Computed values

Task: estimate the HSE12s result for HgMg₄SSe₄ (R3m, no. 160).
Answer: volume 26.1 Å³ per atom

Task: estimate the r2SCAN+rVV10 result for HfMoS₃Te (P3m1, no. 156).
Answer: volume 21.7 Å³ per atom

Q: What does PBEsol give for Au₂InScSe₃S (P1, no. 1)?
A: The volume is 23.4 Å³ per atom.

Q: What does LDA give for ScGaAl2N4 (P3m1) (-1.5% uniaxial strain along [0001])?
A: The volume is 11.3 Å³ per atom.

Task: estimate the HSE06 result for C15 TaCr₂ (+1% uniaxial strain parallel to [111]).
Answer: volume 13.5 Å³ per atom
Experimentally, unstrained TaCr2 (P63/mmc) has a volume of 14.11 Å³/atom (diffraction).

Q: What does PET-OMat-S (machine-learned potential) give for La₄CuIn₃ (Pmm2, no. 25) (+1% uniaxial strain parallel to [010])?
A: The volume is 31.1 Å³ per atom.

Q: What does HSE06 give for ScGaN₂ (P2/m, no. 10) (ε_biax = -1.2% in the (100) plane)?
A: The volume is 10.2 Å³ per atom.

Task: estimate the PET-MAD-S 1.6 (machine-learned potential) result for MgLa₄Al (P4/mmm, no. 123) (remark: doubtful: it relaxed to a cell whose proportions differ from the given one's by over 8%).
Answer: volume 31.1 Å³ per atom

Task: estimate the SCAN result for MgAl3 (Pm-3m).
Answer: volume 17.3 Å³ per atom

Q: What does rVV10 give for ZrTiSnS6 (P3m1) (-2% uniaxial strain along [11-20])?
A: The volume is 21.9 Å³ per atom.

Q: What does r²SCAN give for CuPbF6 (R-3)?
A: The volume is 14.1 Å³ per atom.

Q: What does r²SCAN give for lithium aluminum iodide (I-4, no. 82)?
A: The volume is 41.3 Å³ per atom.